Computed values

DFT (PBEsol) gives VAs2 [P6422] a cell volume per atom of 15.0 Å^3/atom. rVV10 predicts that white P [P-1] has a cell volume per atom of 25.9 Å^3/atom. As measured, it has a volume of 26.47 Å³/atom (158 K, diffraction). HISS predicts that TiTaSi [No. 129] has a cell volume per atom of 16.3 Å^3/atom. LAK predicts that CrB₃ [No. 166] has a cell volume per atom of 8.0 Å^3/atom. DFT-LDA gives ordered InAs₀.₂₅Sb₀.₇₅ [No. 160] a cell volume per atom of 32.2 Å^3/atom. HSE06 hybrid DFT gives Ti6Mo2Cu3Ni [I4mm] a cell volume per atom of 14.8 Å^3/atom. PET-MAD-S 1.6 (machine-learned potential) predicts that HfO2 [Pca21] has a cell volume per atom of 11.1 Å^3/atom. Experiment gives HfO2 (P21/c) a volume of 11.53 Å³/atom (diffraction). DFT (PBEsol) predicts that Ti2CN [Pnnm] has a cell volume per atom of 9.6 Å^3/atom. HSE06 hybrid DFT gives Zr4Al [I4/m] a cell volume per atom of 21.7 Å^3/atom. HSE06 hybrid DFT predicts that CaGa₃Al₄ [No. 123] has a cell volume per atom of 19.8 Å^3/atom. PET-MAD-S 1.6 (machine-learned potential) gives AgAuAl2O4 [P-6m2] (at 2.5 GPa) a cell volume per atom of 10.9 Å^3/atom. optB88-vdW gives Pd5SnP [P4/mmm] a cell volume per atom of 16.0 Å^3/atom. PET-OMAD-S (machine-learned potential) predicts that SrPdCuZn [No. 160] has a cell volume per atom of 20.9 Å^3/atom. r2SCAN meta-GGA predicts that ordered Mg₀.₈Cd₀.₂S [No. 119] has a cell volume per atom of 23.1 Å^3/atom. DFT-LDA gives ordered Mg₀.₄Zn₀.₆S₀.₈Te₀.₂ [No. 160] (-0.75% isotropic strain within the (0001) plane) a cell volume per atom of 21.7 Å^3/atom. DFT (PBEsol) predicts that ordered Mg₀.₅Zn₀.₅Te [No. 115] (+1% isotropic strain within the (100) plane) has a cell volume per atom of 30.9 Å^3/atom. r2SCAN meta-GGA predicts that Hf₂AuNi [No. 38] has a cell volume per atom of 18.1 Å^3/atom. r2SCAN+rVV10 gives ordered Sn₀.₇₅Ge₀.₂₅O₂ [No. 47] a cell volume per atom of 11.3 Å^3/atom. DFT (PBEsol) predicts that In₂Al₂N₃As [No. 6] has a cell volume per atom of 15.3 Å^3/atom. r2SCAN meta-GGA gives CaAlIn₅ [No. 123] a cell volume per atom of 25.5 Å^3/atom. mBEEF gives A-La₂O₃ (+1.5% uniaxial strain parallel to [11̄00]) a cell volume per atom of 16.4 Å^3/atom. Experiment gives unstrained La2O3 (Ia-3) a volume of 18.62 Å³/atom (diffraction). r2SCAN meta-GGA predicts that Cd₂ZnSe₂Te [No. 156] has a cell volume per atom of 28.7 Å^3/atom. SevenNet-0 (machine-learned potential) gives TiNiGe [P-6m2] a cell volume per atom of 13.6 Å^3/atom. DFT (PBEsol) gives PdAuMg [I4mm] a cell volume per atom of 16.1 Å^3/atom.